Simulation summary

We ran MACE-MPA-0 (machine-learned potential) on tetragonal Fe$_3$Co$_2$Ni in P4/mmm (-0.5% biaxial strain in the (100) plane) and found that its volume per atom is 11.7 Å3/atom.
We ran revTPSS on monoclinic Pd$_3$Cd$_3$Bi$_2$ in Pm and found that its density of states at the Fermi energy is 0.438 states/eV per atom.
We ran LDA+U on orthorhombic CuF$_2$ in Pbca (-0.5% uniaxial strain along [100]) and found that its magnetic moment is 0.00 μB/atom.
We ran PBE+D3(BJ) on trigonal BaMg$_2$Bi$_2$ in P$\bar{3}$m1 and found that its volume per atom is 33.3 Å3/atom. As measured, BaMg2Bi2 (P-3m1) has a volume of 33.63 Å³/atom (diffraction).
We ran DFT-PBEsol on cubic CuNi$_2$O$_4$ in Fd$\bar{3}$m (+0.8% biaxial strain in the (001) plane) and found that its magnetic moment is 0.09 μB/atom.
When trigonal Zn$_2$STe in P3m1 (+1.12% shear strain between [1-100] and [11-20]) is calculated with DFT-PBE, the theoretical E$_g$^dir is 0.340 eV.
When orthorhombic NbVN$_2$ in Pmma (+1.5% biaxial strain in the (010) plane) is calculated with DFT-PBE, the theoretical bandgap is 0.00 eV.
When B31 NiSi is calculated with GFN1-xTB (tight binding) (remark: doubtful: it relaxed to a cell whose proportions differ from the given one's by over 8%), the volume per atom is 13.9 Å3/atom. As measured, it has a volume of 12.10 Å³/atom (diffraction).
We ran PET-OMAD-S (machine-learned potential) on Li2TiWO6 in R3 (-2.25% uniaxial strain along [0001], other dimensions held) and found that its E(ε) − E(0) is 3.883 meV atom⁻¹ and its uniaxial stress σ (positive in tension) is -5.644 GPa.
When tetragonal FePtNi$_6$ in P4/mmm (-0.5% biaxial strain in the (110) plane) is calculated with EAM (force field), the volume per atom is 11.1 Å3/atom.
We ran DFT-HSE06 on orthorhombic YSc$_2$In$_2$N$_5$ in Imm2 (+1% biaxial strain in the (001) plane) and found that its theoretical bandgap is 2.08 eV.
When SrZrO3 in Pnma is calculated with DFT-PBEsol, the volume per atom is 13.7 Å3/atom. Experimentally, it has a volume of 13.79 Å³/atom (diffraction).
When tetragonal BaSrMo$_2$O$_6$ in P4/mmm (+1% biaxial strain in the (110) plane) is calculated with PET-OMat-S (machine-learned potential), the volume per atom is 13.9 Å3/atom.
We ran DFT-PBEsol on rhombohedral Y$_3$InN$_4$ in R$\bar{3}$m and found that its volume per atom is 13.8 Å3/atom.
We ran PBEsol+SOC on Cu2ZrP2 in P-3m1 (+2.4% uniaxial strain along [0001]) and found that its average DOS within approximately ±0.2 eV of the Fermi level is 0.159 states/eV per atom.
When trigonal GeSi$_3$C$_3$Sn in P3m1 (at 12 GPa) is calculated with TPSS, the volume per atom is 13.1 Å3/atom.
We ran DFT-HSE06 on tetragonal BaCu$_2$Se$_2$ in I4/mmm and found that its theoretical bandgap is 1.11 eV. Experimentally, BaCu2Se2 (Pnma) has a band gap of 1.63 eV (diffuse reflectance).
When tetragonal NaAlSi in P4/nmm (+0.75% biaxial strain in the (001) plane) is calculated with DFT-PBEsol, the theoretical bandgap is 0.00 eV. Experimentally, unstrained NaAlSi (P4/nmm) has a band gap of 0 eV (a metal, no gap).
We ran PET-MAD-S 1.6 (machine-learned potential) on tetragonal K$_2$CaZnF$_6$ in P4/mmm and found that its polycrystalline shear modulus in the Voigt-Reuss-Hill approximation is 28.41 GPa, its E$_{Hill}$ is 73.99 GPa, its elastic stiffness c11 is 123.5 GPa, its elastic stiffness c12 is 28.08 GPa, its elastic stiffness c13 is 31.45 GPa and its elastic stiffness c33 is 133.0 GPa.
When Ir2GaAs in P-6m2 is calculated with PET-OMAD-S (machine-learned potential), the polycrystalline shear modulus in the Voigt-Reuss-Hill approximation is 47.51 GPa, the E$_{Hill}$ is 131.7 GPa, the elastic stiffness c11 is 213.0 GPa, the elastic stiffness c12 is 183.8 GPa, the elastic stiffness c13 is 145.1 GPa and the elastic stiffness c33 is 399.9 GPa.
We ran PBE+D3(BJ) on trigonal WMoSSe$_3$ in P3m1 (-2.25% biaxial strain in the (0001) plane) and found that its length of lattice vector a is 3.172 Å, its lattice constant c is 12.71 Å, its density ρ is 8.225 g/cc, its avg. NN distance r$_{NN}$ is 2.477 Å, its distance from tungsten to the closest atom in its first coordination shell is 2.404 Å and its largest W–ligand distance in the first coordination shell is 2.526 Å.
We ran DFT-PBEsol on cubic Li$_3$Ag in Fm$\bar{3}$m (+1.6% biaxial strain in the (001) plane) and found that its volume per atom is 16.2 Å3/atom.
When Ag5CuSn2 in Pm (-1.2% uniaxial strain along [001]) is calculated with PBE+D3, the volume per atom is 18.1 Å3/atom.
We ran DFT-PBEsol on B3 BeSe (-2.4% uniaxial strain along [111]) and found that its static k value is 7.7.
We ran DFT-r2SCAN on monoclinic SnWO$_5$ in Cc (-1% uniaxial strain along [010]) and found that its E(ε) − E(0) is 0.616 meV atom⁻¹ and its uniaxial stress σ (positive in tension) is -1.378 GPa.
When tetragonal Cu$_2$ZnSnS$_4$ in I$\bar{4}$2m is calculated with DFT-HSE06, the theoretical E$_g$^dir is 1.195 eV.
When tetragonal ScYAl$_2$O$_6$ in I$\bar{4}$2m is calculated with MACE-MPA-0 (machine-learned potential), the volume per atom is 9.9 Å3/atom.
We ran SevenNet-l3i5 (machine-learned potential) on orthorhombic InBPSb in Pmm2 and found that its volume per atom is 20.9 Å3/atom.
We ran DFT-PBEsol on Sc5NiN6 in P-3m1 and found that its magnetic moment is 0.08 μB/atom.
When cubic Ni$_7$Pd in Fm$\bar{3}$m is calculated with DFT-PBE, the average DOS within approximately ±0.2 eV of the Fermi level is 1.672 states/eV per atom, the spin polarisation near the Fermi level is -81.17 % and the maximum site-projected spin moment is 0.758 μ_B.
When rhombohedral In$_5$Sn in R32 (-1% biaxial strain in the (0001) plane) is calculated with PBE+SOC, the mean in-plane stress σ$_∥$ (positive = tensile) is -0.304 GPa.
We ran DFT-PBE on AgZnSi in P-6m2 (on the lattice of CdZnSi) and found that its avg. NN distance r$_{NN}$ is 2.653 Å and its average distance from the Ag site to its 12 nearest neighbors is 3.092 Å.